First-principles data

Crystal  Space group  System  Theory  Result  experiment
YRhPb  P-62m  -  r2SCAN  formation energy -0.8 eV/atom  -
ordered NbI2.25Cl0.75  P1  -  HSE06  computed band-gap energy 1.0 eV  -
Ca2Be4Ge3B6  P4/mmm  -  PBE  shear modulus 52 GPa; elastic modulus 132 GPa  -
Ba5In4Te4S7  Imm2  -  HSE06  computed band-gap energy 2.0 eV  band gap 2.13 eV (optical absorption edge)
Cs2AgBiF6  Fm-3m  -  HSE06  magnetic moment 0.0 Bohr magnetons per atom  -
LiMnP  Imma  -  r2SCAN  computed min. direct gap 1.03 eV  -
Tl3NbO4  Imm2  -  HSE06  computed band-gap energy 3.2 eV  -
K3TaS4  I-43m  -  r2SCAN  magnetic moment 0.0 Bohr magnetons per atom  -
U2ON  Fm-3m  no spin  r2SCAN  formation energy -1.0 eV/atom  -
Hf6InPb  P4/mmm  -  r2SCAN  density ρ 13.10 g/cm^3; ΔE vs. competing phases -7 meV atom⁻¹; cohesive energy (E_coh) 5.56 eV/atom; N(EF) 0.39 per eV per atom  -
Ni3Al2  R-3m  -  r2SCAN  density ρ 6.68 g/cm^3; ΔE vs. competing phases 31 meV atom⁻¹; cohesive energy (E_coh) 4.78 eV/atom; N(EF) 0.55 per eV per atom  -
Cs2AuRhI6  Fm-3m  -  r2SCAN+rVV10  formation energy -0.8 eV/atom  -